When TaSe4 [C2/c, #15] is calculated with r²SCAN+rVV10, the average volume per atom is 24.0 Å3/atom. When HfTi4Se10 [C2/m, #12] is calculated with r²SCAN+D4, the average volume per atom is 23.0 Å3/atom. We ran r²SCANh on Mg2Ge2As3P [C2] and found that its average volume per atom is 23.8 Å3/atom. When NaFeO2 (Pna21) is measured, the volume is 13.60 Å³/atom (diffraction). We ran r²SCAN+U on sodium ferrite [I-42d, #122] and found that its average volume per atom is 13.4 Å3/atom. When MnFe5Al6 [C2/m, #12] is calculated with r²SCAN, the average volume per atom is 12.7 Å3/atom. Experiment gives PtS (P42/mmc) a volume of 18.36 Å³/atom (diffraction). We ran r²SCAN on cooperite (platinum monosulfide) and found that its average volume per atom is 18.7 Å3/atom. We ran r²SCAN+rVV10 on HgBi2 [P-3m1, #164] and found that its average volume per atom is 32.2 Å3/atom. When Ba3Mo2O9 [R-3c, #167] is calculated with HSE, the average volume per atom is 14.8 Å3/atom.